Simulation summary

| Compound | Symmetry | Theory | Remark | Result | expt. |
|---|---|---|---|---|---|
| tetragonal Ga2SiTe | I-42d | DFT (r2SCAN) | - | bulk elastic modulus 57 GPa | - |
| cubic Ca6SnO8 | Fm-3m | r2SCANh, of the electrons alone, at long wavelengths | - | n_max − n_min 0.000; refractive index (RI) 1.795 | - |
| KNa2AsO4 | I-42m | DD-r2SCANH with spin-orbit coupling | - | minimum direct energy gap less the fundamental gap with the dielectric-dependent hybrid DD-r²SCANH 0.27 eV | - |
| monoclinic SrCaYRuO6 | Pc | DFT (r2SCAN) | - | MFP below which phonons contribute 50% of κ_lat at 300 K (r²SCAN, BTE) 30.3 nm; fractional four-phonon contribution to the inverse lifetime of heat-carrying phonons at 300 K from Boltzmann transport theory at the r2SCAN level 11.6 % | - |
| cubic VPd6Al(311) slab | Fm-3m | DFT (r2SCAN) | - | surface formation energy 1.79 J m-2 | - |
| orthorhombic Y2HfO5 | Pnma | DFT (r2SCAN) | - | bulk elastic modulus 191 GPa | - |
| monoclinic V2(SO4)3 | P21/c | r2SCAN+U | - | maximum atomic magnetic moment μ_max 1.57 Bohr magnetons; magnetization 0.22 T; energy advantage of parallel spin alignment over the best alternative arrangement 1 meV per magnetic atom | - |
| monoclinic HgZn2Te3 | Cc | DFT (r2SCAN) | - | e-ph coupling parameter for 0.1 doped holes per atom using the r²SCAN functional 0.25; r2SCAN logarithmically averaged phonon energy ħω_log at a doping of 0.1 holes per atom 7.4 meV; Tc (anisotropic, r2SCAN, 0.1 holes/atom) 0.0 K; r2SCAN superconducting transition temperature at a doping of 0.1 holes per atom 0.0 K | - |
| triclinic Fe2P2O7 | P-1 | r2SCAN+U | - | formation energy from the elements -2.23 eV/atom | - |
| tetragonal Cs5K4Au | I4/m | DFT (r2SCAN) | the magnetic order is undecided | net magnetic moment μ 0.10 μB per atom | - |
| Ta2MnB2 | P4/mbm | r2SCAN+rVV10, with independent particles | - | k (film, λ = 248 nm) 2.45; optical constant n of the film at a wavelength of 248 nm 2.46 | - |
| tetragonal MgAl2SnAs4 | I-42m | r2SCAN+rVV10 | - | computed band gap 1.51 eV | - |
| MnFe4Ga | P-3m1 | DFT (r2SCAN) | - | V/N 12.2 Å^3/atom | - |
| orthorhombic SnSe | Pnma | HSE06+D3 | - | computed band gap 0.82 eV | band gap = 0.9 eV (orthorhombic GeS type) |
| double perovskite Ba2LuTaO6 | - | hybrid DFT (HSE06) | - | computed minimum direct band gap 5.05 eV; computed Eg^SOC 4.96 eV | - |
| LaRh3B2 | P6/mmm | DFT (r2SCAN) | - | V/N 13.6 Å^3/atom | volume = 13.63 Å³/atom (diffraction) |